DFT results

GLLB-SC run on alpha-B2O3 in P3121, +3% uniaxial strain along [0001] finished: calculated Eg (direct) = 11.11 eV
r²SCAN run on Cs2CaMn2Te4 in C2/m, +1.6% biaxial strain in the (010) plane finished: calculated Eg (direct) = 2.116 eV
WC run on Ge5STe4 in R-3m finished: calculated Eg (direct) = 0.201 eV
HSE03 run on Ba2Sr4N3H3 in C2/m finished: calculated Eg (direct) = 2.419 eV
GW (G0W0@HSE06) run on Ca3YNP2 in Immm, -1.5% uniaxial strain along [001] finished: calculated Eg (direct) = 2.007 eV
rSCAN run on CsAgPtF6 in P312 finished: calculated Eg (direct) = 2.652 eV
GGA-PBEsol run on Rb4O8ICl3 in Imm2, +2% uniaxial strain along [010] finished: calculated Eg (direct) = 1.409 eV
HSE run on Cs2AuBi in Cmcm finished: calculated Eg (direct) = 1.296 eV, harmonic mean of the directional hole effective masses = 1.357 m_0
HSE run on C10H8I2N2Pt in C2/c finished: calculated Eg (direct) = 2.505 eV
HSE run on ilmenite-type zinc metasilicate in R-3, +2.4% uniaxial strain along [0001] finished: calculated Eg (direct) = 5.826 eV, E_strained − E_unstrained = 4.342 meV per atom, uniaxial stress (tension positive) = 6.526 GPa
r²SCAN0 run on C22H12O2 in P1 finished: calculated Eg (direct) = 2.722 eV
HSE run on TiZrO4 in C2/m, on the lattice of TiWO4 finished: calculated Eg (direct) = 5.118 eV; vs experimental value: unstrained TiZrO4 (alloy, Pbcn): band gap 3.65 eV (diffuse reflectance at room temperature)